Simulation summary

| Formula | Symmetry | Case | measured | Theory | Remark | Result |
|---|---|---|---|---|---|---|
| rhombohedral Cd₂Zn₅O₇ | R3m | - | - | DFT (PBEsol) | - | formation enthalpy -1.30 eV/atom |
| C15 ZrCr2 | Fd-3m | - | volume 15.65 Å³/atom (diffraction) | DFT (PBEsol) | - | V/N 14.6 A^3/atom |
| monoclinic Mn₂F₃I | Cm | - | - | r2SCAN+D3(BJ) | not the ground state | magnetic moment 1.67 μB per atom |
| tetragonal CaZrIr | P4/nmm | - | - | PET-OMat-S (machine-learned potential) | without LO-TO splitting | highest phonon wavenumber at q = 0 (without LO–TO splitting) 219 cm-1 |
| La2NiZn | Amm2 | at 3 GPa | - | DFT (PBEsol) | - | V/N 22.6 A^3/atom |
| La2In2TeSe3 | Pm | - | - | BLYP | doubtful: the gap is so narrow that the bands may be crossed or inverted | computed minimum direct energy gap 0.679 eV |
| cubic carbon | Fd3̄m | uniaxial strain ∥ [111]: -2.4% | unstrained C (diamond, Fd-3m): smallest direct gap 7.3 eV | SCC-DFTB (tight binding) | - | computed minimum direct energy gap 6.801 eV |
| tetragonal Ti₃W₂V | P4/mmm | - | - | DFT-LDA | not the ground state; doubtful | density of electronic states g(E) within roughly 0.2 eV on either side of the Fermi level 1.771 states/eV per atom |
| cubic BaSrGe | F4̄3m | - | - | vdW-DF2 | - | lowest q = 0 optical phonon frequency ν_opt (minus sign if imaginary) 93.06 cm-1 |
| β-Ga2O3 | C2/m | +1% biaxial strain in the (001) plane | unstrained Ga2O3 (β, C2/m): smallest direct gap 4.9 eV (ARPES) | HSE06 hybrid DFT | - | computed minimum direct energy gap 4.059 eV |
| hexagonal AuCu₆Si | P6̄m2 | - | - | HSE06 hybrid DFT | - | computed Eg 0.00 eV |
| orthorhombic VPt | Cmmm | - | VPt (P4/mmm): volume 14.08 Å³/atom (diffraction) | SevenNet-l3i5 (machine-learned potential) | - | V/N 14.4 A^3/atom |
| V3MoSi2 | Fmm2 | on the lattice of Ta3MoSi2 | - | HSE06 hybrid DFT | - | computed Eg 0.00 eV |
| tetragonal FeCo₂PtN | P4/mmm | - | - | r2SCAN meta-GGA | - | density of electronic states g(E) within roughly 0.2 eV on either side of the Fermi level 0.544 states/eV per atom; electron spin polarization in an energy window around EF -70.06 %; largest on-site spin moment 2.918 μB |
| monoclinic Ag₂BiAsO₆ | C2 | - | - | DFT (PBEsol) | - | ΘD (elastic) 247.9 K |
| tetragonal InSn₃ | I4/mmm | - | - | DFT (PBEsol) | - | unit cell dimension a 4.777 Å; lattice constant c 9.199 Å; theoretical density 7.452 g/cm^3; mean nearest-neighbour distance 3.316 Å |
| rhombohedral ordered Mg₀.₅Hg₀.₅S | R3̄m | - | - | vdW-DF-C09 | - | electron effective mass 0.23 m0 |
| RhAl3 | Cmcm | - | - | HSE06 hybrid DFT | without LO-TO splitting | highest phonon wavenumber at q = 0 (without LO–TO splitting) 400 cm-1 |
| rhombohedral CaZn₃SeTe₃ | R3m | - | - | r2SCAN meta-GGA | - | V/N 30.3 A^3/atom |
| CsZnSb | F-43m | - | - | PET-OMat-S (machine-learned potential) | - | lowest q = 0 optical phonon frequency ν_opt (minus sign if imaginary) 68.80 cm-1 |
| orthorhombic CrIrSe | Cmcm | - | - | r2SCAN+D3(BJ) | - | density of electronic states g(E) within roughly 0.2 eV on either side of the Fermi level 0.406 states/eV per atom |
| rhombohedral rubidium hexafluoridobromate(V) | R3̄m | - | - | RPA@r2SCAN | - | formation enthalpy -1.40 eV/atom |
| hexagonal LiBeP | P6₃/mmc | - | - | MACE-MPA-0 (machine-learned potential) | - | formation enthalpy -0.01 eV/atom |
| trigonal carborundum | P3m1 | uniaxial strain ∥ [112̄0]: -1.5% | - | PET-OMAD-S (machine-learned potential) | - | lowest q = 0 optical phonon frequency ν_opt (minus sign if imaginary) 159.4 cm-1 |